DFT results

Crystal; Space group; observed; Method; Atomic volume [Å³ per atom]
HgGa4As4Se; R3m, rhombohedral; -; r²SCAN+rVV10; 23.6
ZrTi2O; Cmmm, orthorhombic; -; r²SCAN+rVV10; 14.7
VMoSe2S2; P-6m2, hexagonal; -; r²SCAN+rVV10; 19.1
Zn12SnGe5O24; P1; -; r²SCANh; 13.4
Sr8Bi11TaO38; P2, monoclinic; -; r²SCANh; 15.6
cementite-type Cr3C; -; -; PBEsol; 9.4
MgCu2 Laves phase; -; volume 14.42 Å³/atom (diffraction); r2SCAN; 14.0
monoclinic Bi2Te2O5(TeO3)2; -; volume 15.40 Å³/atom (diffraction); r2SCAN; 15.6
Sc7Pd2Te2; Imm2; -; r2SCAN; 22.5
Ni2GaS3; Pnma, orthorhombic; -; r2SCAN; 17.7
Cd2SbBr; I-42d, tetragonal; -; r²SCAN+rVV10; 34.2
Bi5S8; F-43m, cubic; -; r²SCAN+rVV10; 29.7